NbVMo2 (P4/mmm) by hybrid DFT (HSE06) => lowest Γ-point phonon frequency excluding acoustic modes (imaginary reported as negative) 199.2 cm^-1
strontium pyroantimonate (Imma, No. 74), (001) in-plane biaxial strain of -2.4%, no out-of-plane cell relaxation by RS-DDH => calculated band-gap energy 4.75 eV [experimental value: Sr2Sb2O7 (Imma): optical gap = 4.3 eV (from a Tauc plot, at an unstated temperature, by diffuse reflectance, on a powder)]